Calculations on Hg5S2Se3 (I-4m2, No. 119) with Stillinger-Weber (force field) yield a K0 of 58 GPa. With DFT (PBE), we obtain for the Ba-Ni-Ag-Hg compound Ba3NiAgHg9 (Pmm2, No. 25) a length of lattice vector a of 7.442 Å, a cell parameter along the b axis of 17.36 Å and a unit-cell edge length c of 6.191 Å. With DFT (PBEsol), we obtain for L10 PtNi (P4/mmm, No. 123) (spins alternating (001) planes) a mean atomic volume of 13 Å³ per atom. With PBE+D3(BJ), we obtain for VSnTe4 (vanadium tin telluride) (P3m1, No. 156) (spins ferromagnetic) a mean atomic volume of 28 Å³ per atom. With rigid-ion Morse (force field), we obtain for titanium dioxide (TiO2) (P3121, No. 152) a mean atomic volume of 19 Å³ per atom. Experimentally, TiO2 (P42/mnm) has a volume of 10.41 Å³/atom (diffraction). With MS2, we obtain for Sr2PbHfO6 (strontium lead hafnium oxide) (Fm-3m, No. 225) (remark: doubtful) a hole effective mass (harmonic mean over directions) of 1.273 m₀. Calculations on wurtzite MgTe (P63mc) (+3% biaxial strain in the (10-10) plane) with DFT (PBE) yield an electron band mass of 0.17 m₀. With RPBE, we obtain for Au2Na3Ag3Se4 (gold sodium silver selenide) (Cm, No. 8) an electron band mass of 0.41 m₀. Calculations on TaNb5N6 (Cm) (+3% biaxial strain in the (001) plane) with DFT (PBE) yield a length of lattice vector a of 12.65 Å, a cell parameter along the b axis of 3.070 Å, a unit-cell edge length c of 7.505 Å, a density ρ of 9.044 g/cm^3, a ⟨dNN⟩ of 2.195 Å and a distance from tantalum to the closest atom in its first coordination shell of 2.172 Å. Calculations on YLuO3 (yttrium lutetium oxide) (P3m1, No. 156) with DFT (PBE) yield an electron band mass of 0.46 m₀. Calculations on the Ir-Co compound IrCo2 (P-3m1, No. 164) (-1.2% uniaxial strain along [0001]) with DFT (PBEsol) (remark: not the ground state) yield a net magnetic moment μ of 1.1 μB per atom. With MACE-MPA-0 (machine-learned potential), we obtain for ZnCaGe2O6 (P4/mmm, No. 123) an E_form of -1.8 eV per atom. With DFT (PBEsol), we obtain for K2AuGaCl6 (potassium gold gallium chloride) (Fm-3m, No. 225) a density ρ of 3.701 g/cm^3, a ⟨dNN⟩ of 2.641 Å, a length of lattice vector a of 10.00 Å and an average K-site bond length (12 nearest neighbors) of 3.538 Å. Calculations on 3C-barium ruthenate (+1.5% shear strain between [110] and [001]) with DFT (PBE) yield a net magnetic moment μ of 0.4 μB per atom. In experiments on unstrained BaRuO3 (3C cubic perovskite, Pm-3m), the saturation moment per atom is 0.16 μB. With MACE-MPA-0 (machine-learned potential), we obtain for Co6RuPtC2 (cobalt ruthenium platinum carbide) (P4/mmm, No. 123) a mean atomic volume of 11 Å³ per atom. Calculations on TaMo3Te8 (P-6m2) with rev-vdW-DF2 yield a density ρ of 8.010 g/cm^3, a ⟨dNN⟩ of 2.750 Å, a length of lattice vector a of 3.569 Å, a unit-cell edge length c of 27.99 Å and an average Ta-site bond length (6 nearest neighbors) of 2.787 Å. With DFT (PBE), we obtain for a sheet of CoSb2Te4 a length of lattice vector a of 4.108 Å, a ⟨dNN⟩ of 2.841 Å and a z_max − z_min of the atomic positions of 10.44 Å. Calculations on the Fe-Co-Ni compound FeCoNi (P3m1, No. 156) (+3% uniaxial strain along [0001], other dimensions held) with DFT (PBEsol) yield a net magnetic moment μ of 1.6 μB per atom. In experiments on unstrained Fe0.333Co0.333Ni0.333 (alloy, Fm-3m), the saturation moment per atom is 1.702 μB (5 K, SQUID magnetometry). With DFT (PBEsol), we obtain for In2Ni3PBr (R3m, No. 160) (+1% biaxial strain in the (0001) plane) a length of lattice vector a of 5.415 Å, a unit-cell edge length c of 13.69 Å, a density ρ of 7.406 g/cm^3, a ⟨dNN⟩ of 2.330 Å, a distance from bromine to the closest atom in its first coordination shell of 2.351 Å and a maximum first-shell bond length around bromine of 2.351 Å. With rigid-ion Morse (force field), we obtain for MgZnO2 (P3m1) (+2% biaxial strain in the (0001) plane, other dimensions held) an elastic strain energy of 8.744 meV per atom and a mean biaxial stress (tension positive) of 5.677 GPa. With DFT (PBEsol), we obtain for MgCd2ZnS4 (P3m1) a wavenumber of the lowest-lying optical phonon at the Brillouin zone centre (negative if imaginary) of 33.02 1/cm, an average high-frequency dielectric constant of 5.566 and an orientationally averaged refractive index in the long-wavelength limit of 2.359. Calculations on BST50 (BaSrTi2O6) (P4/mmm, No. 123) with AM05 yield a mean atomic volume of 12 Å³ per atom. Calculations on SnSi3 (tin silicide) (Fmm2, No. 42) (+0.75% biaxial strain in the (010) plane) with SevenNet-l3i5 (machine-learned potential) yield an elastic strain energy of 0.943 meV per atom and a mean biaxial stress (tension positive) of 0.797 GPa. With DFT (PBE), we obtain for Sn2GeSiO8 (Cmmm, No. 65) a transverse wave speed cT in a polycrystalline solid of 4.268 km/s and an elastic Debye temperature θD of 642.3 K. With r2SCAN meta-GGA, we obtain for In2B4N5As (Cm) (remark: doubtful) a DOS within ~0.4 eV of EF of 0.102 states/eV per atom. Calculations on W4MoN5 (Amm2) (+2% uniaxial strain along [010], other dimensions held) with CHGNet 0.3.0 (machine-learned potential) yield an elastic strain energy of 6.454 meV per atom and an axial stress under uniaxial loading (tensile positive) of 9.183 GPa. With DFT (PBE), we obtain for the Cr-Sn compound CrSn2 (P6422, No. 181) (remark: not the ground state) a length of lattice vector a of 5.372 Å, a unit-cell edge length c of 7.809 Å, a density ρ of 7.386 g/cm^3 and a ⟨dNN⟩ of 3.020 Å. Calculations on magnesium (Mg) (Fm-3m, No. 225) with WC yield a DOS within ~0.2 eV of EF of 0.470 states/eV per atom and a mean magnitude of the group velocity on the Fermi surface of 11.37 10⁵ m/s. With DFT (PBE), we obtain for MnCoNi6 (C2/m) (+1% biaxial strain in the (001) plane) a length of lattice vector a of 8.003 Å, a cell parameter along the b axis of 3.586 Å, a unit-cell edge length c of 7.032 Å, a density ρ of 8.577 g/cm^3, a ⟨dNN⟩ of 2.476 Å and a distance from cobalt to the closest atom in its first coordination shell of 2.474 Å. Calculations on TiNbMo2N4 (titanium niobium molybdenum nitride) (Cm, No. 8) with DFT (PBE) yield an E_form of -1.0 eV per atom. Calculations on MoReS2Te2 (P-6m2) with r2SCAN meta-GGA yield a DOS within ~0.2 eV of EF of 0.305 states/eV per atom. Calculations on a sheet of WSSe (-1.5% biaxial strain in its plane) with GFN1-xTB (tight binding) (remark: without LO-TO splitting) yield a highest-frequency Γ mode without LO–TO splitting of 430 1/cm.